DFT results

ReO3-type AlF3 was studied in r²SCAN, where its shear modulus μ equals 84.4 GPa, its Young's modulus equals 210 GPa, its transverse contraction ratio equals 0.24, its ρ equals 3.00 g/cc, its incompressibility K equals 136 GPa and its universal anisotropy factor AU equals 0.96. Measurements on AlF3 (R-3c) find a density of 3.197 g/cm³ (293 K) and a bulk modulus of 53.06 GPa (powder, 295 K, diamond-anvil X-ray diffraction).
Within r²SCAN, MnNb2Te4 (C2/m) is found to have a shear modulus μ of 29.7 GPa, a Young's modulus of 76.5 GPa, a transverse contraction ratio of 0.29, a ρ of 7.13 g/cc, an incompressibility K of 59.5 GPa and a universal anisotropy factor AU of 1.0.
W(PO4)2 (P-3m1, trigonal) was studied in r2SCAN+rVV10, where its shear modulus μ equals 67.3 GPa, its Young's modulus equals 161 GPa, its transverse contraction ratio equals 0.20, its ρ equals 4.80 g/cc, its incompressibility K equals 64.6 GPa and its universal anisotropy factor AU equals 2.2.
Sc4Mg3Pt (P4/mmm, tetragonal) was studied in r²SCAN, where its shear modulus μ equals 31.3 GPa, its Young's modulus equals 80.4 GPa, its transverse contraction ratio equals 0.29, its ρ equals 4.30 g/cc, its incompressibility K equals 59.8 GPa and its universal anisotropy factor AU equals 2.8.
CaIrAs (Cmcm, orthorhombic) was studied in r²SCAN, where its shear modulus μ equals 58.5 GPa, its Young's modulus equals 149 GPa, its transverse contraction ratio equals 0.27, its ρ equals 8.96 g/cc, its incompressibility K equals 106 GPa and its universal anisotropy factor AU equals 0.63.
Within r2SCAN+U, Sr3YFeO6 (R-3c, rhombohedral) is found to have a shear modulus μ of 64.5 GPa, a Young's modulus of 162 GPa, a transverse contraction ratio of 0.26, a ρ of 5.30 g/cc, an incompressibility K of 111 GPa and a universal anisotropy factor AU of 0.45.
IrZnGa4 (I4/mcm, tetragonal) was studied in r²SCAN, where its shear modulus μ equals 25.4 GPa, its Young's modulus equals 70.5 GPa, its transverse contraction ratio equals 0.39, its ρ equals 9.05 g/cc, its incompressibility K equals 105 GPa and its universal anisotropy factor AU equals 5.3.
Ba4Cu3Zn (Pmm2) was studied in r²SCAN, where its shear modulus μ equals 7.9 GPa, its Young's modulus equals 19.5 GPa, its transverse contraction ratio equals 0.23, its ρ equals 4.69 g/cc, its incompressibility K equals 9.2 GPa and its universal anisotropy factor AU equals 3.5.
AuRhSe2 (R-3m, rhombohedral) was studied in r²SCAN, where its shear modulus μ equals 27.2 GPa, its Young's modulus equals 74.6 GPa, its transverse contraction ratio equals 0.37, its ρ equals 8.65 g/cc, its incompressibility K equals 86.3 GPa and its universal anisotropy factor AU equals 2.8.
C14H12Co3N2O12 (P-1, triclinic) was studied in r2SCAN+rVV10, where its shear modulus μ equals 22.3 GPa, its Young's modulus equals 57.1 GPa, its transverse contraction ratio equals 0.28, its ρ equals 2.44 g/cc, its incompressibility K equals 37.8 GPa and its universal anisotropy factor AU equals 2.0.
ZnCoFe4O8 (F-43m, cubic) was studied in r2SCAN+U, where its shear modulus μ equals 73.9 GPa, its Young's modulus equals 195 GPa, its transverse contraction ratio equals 0.32, its ρ equals 5.23 g/cc, its incompressibility K equals 184 GPa and its universal anisotropy factor AU equals 0.47. In the lab, Co0.5Zn0.5Fe2O4 (alloy, Fd-3m) shows a Young's modulus of 164 GPa (polycrystal, sintered, measured density 5.19 g/cm3).
Within r2SCAN+U, Co2Fe3Nb(PO4)6 (R3, rhombohedral) is found to have a shear modulus μ of 56.0 GPa, a Young's modulus of 148 GPa, a transverse contraction ratio of 0.32, a ρ of 3.57 g/cc, an incompressibility K of 138 GPa and a universal anisotropy factor AU of 0.18.